Computed values

BiZn2BF4 in No. 82; DFT-HSE06; volume per atom 21.3 Å³ per atom
Ti2NbCN2 in P-3m1; DFT-r2SCAN; volume per atom 10.1 Å³ per atom
AlTi3N2 MAX phase; DFT-r2SCAN; volume per atom 11.8 Å³ per atom
potassium pentavanadate in No. 2; r2SCAN+rVV10; volume per atom 14.7 Å³ per atom; vs measured: K3V5O14 (P31m): volume = 14.72 Å³/atom (100 K, diffraction)